Within TPSSh, tantalum pentoxide (Ta2O5) (space group C2/m) is found to have a calculated lowest direct bandgap of 4.389 eV and a median of the optical transition energies of 8.699 eV. When Ta2O5 (Amm2) is measured, the band gap is 4.0 eV (powder, diffuse reflectance).

In7Te10 (space group R32) (+0.75% biaxial strain in the (0001) plane) was studied in hybrid DFT (HSE06), where its calculated lowest direct bandgap equals 1.763 eV.